{"formula": "B11 TiAg", "sg": "P4/nmm", "experimental value": "TiAg (P4/mmm): volume = 17.17 Å³/atom (diffraction)", "xc": "vdW-DF-C09", "V/N [Å³ per atom]": 16.7}
{"formula": "YRu2Si2", "sg": "I4/mmm", "xc": "DFT (LDA)", "V/N [Å³ per atom]": 15.9}
{"formula": "Sn2Si", "sg": "I41/amd", "xc": "DFT (LDA)", "V/N [Å³ per atom]": 22.3}
{"formula": "cubic gallium(III) antimonide", "xc": "DFT-PBE", "V/N [Å³ per atom]": 30.3}